DFT results

crystal, symmetry, case, method, remark, result, experimental value
MnGa, R-3m, "Cu substituting for Mn (site 1 of 3), 1 in 13", DFT (PBEsol), -, average DOS within approximately ±0.4 eV of the Fermi level 0.811 states/eV per atom; spin polarisation near the Fermi level 1.85 %; total spin moment ms of the cell 26.6 Bohr magnetons; maximum atom-resolved spin moment 2.563 Bohr magnetons, -
rhombohedral Sr₃MoO₆, No. 148, "K(Sr) defect, site fraction 1/12", DFT (r2SCAN), doubtful: the cell isn't fully relaxed, total spin moment ms of the cell 1 Bohr magnetons; maximum atom-resolved spin moment 0.511 Bohr magnetons, -
monoclinic MgHgO₂, No. 15, "(001) face, film thickness 8.0 Å", hybrid DFT (HSE06), -, calculated minimum direct band gap 3.929 eV, -
trigonal CV₂, No. 164, "Ir(V) defect, site fraction 1/18", DFT (PBEsol), -, substitution energy 0.75 eV, -
tetragonal NbVGe₂Sb₂, No. 99, "Sc(Nb) defect, site fraction 1/4", DFT (r2SCAN), -, substitution energy -0.49 eV, -
trigonal V₂W₇, No. 164, -, mBEEF, -, average DOS within approximately ±0.4 eV of the Fermi level 0.435 states/eV per atom, -
orthorhombic In₂Al₂NP₃, No. 25, "neutral N(P) defect (site 1 of 2), 32-atom supercell, referenced to the pure elements", hybrid DFT (HSE06), doubtful: it includes the strain energy of another functional's geometry, energy of formation 0.48 eV, -
rhombohedral Ca₄Ag₂InGa, No. 166, "(112̄0) face, film thickness 7.8 Å", DFT (PBEsol), -, average DOS within approximately ±0.2 eV of the Fermi level 0.768 states/eV per atom, -
ScTa5Nb10C8, Pm, close pair, r2SCAN+SOC, doubtful: it includes the strain energy of another functional's geometry, pair interaction energy (negative = attractive) 0.122 eV, -
Ti4CoCu3, I4mm, "(100) surface, 10.7 Å film", DFT (PBEsol), -, surface energy σ 1.96 J m⁻², -
Ta₂S, -, "vanadium substituting for tantalum (13-fold site) in a sheet, 12.5% V-doped", DFT (PBEsol), doubtful, total spin moment ms of the cell 0.313 Bohr magnetons; maximum atom-resolved spin moment 0.199 Bohr magnetons, -
rhombohedral Cs₄BeAs₂, No. 166, -, hybrid DFT (HSE06), -, single-crystal elastic constant C44 4.34 GPa; Poisson's ratio νH in the Hill approximation 0.303; isotropic aggregate VP 2.385 km/s; S-wave velocity of the polycrystalline material 1.268 km/s; ΘD (elastic) 119.7 K, -
orthorhombic Cd₃Hg₂SeTe₄, No. 44, "(100) face, film thickness 9.1 Å", hybrid DFT (HSE06), -, calculated minimum direct band gap 1.654 eV, -
tetragonal CdZn₄SSe₄, No. 119, "(100) face, film thickness 8.0 Å", DFT-LDA, -, E_vac − E_VBM 5.71 eV, -
scheelite-type KTcO₄, -, -, DFT (PBEsol), -, formation enthalpy -1.76 eV/atom, formation enthalpy -1.766 eV/atom (assessed cycle from measured solution and combustion enthalpies)
rhombohedral ZnO, No. 160, "neutral V(Zn) defect (site 1 of 4), periodic cell with 32 atoms", DFT (r2SCAN), "doubtful: the moment doesn't fit the electron count, so bands are partly filled on this k-mesh", total spin moment ms of the cell 1.754 Bohr magnetons; maximum atom-resolved spin moment 0.401 Bohr magnetons, -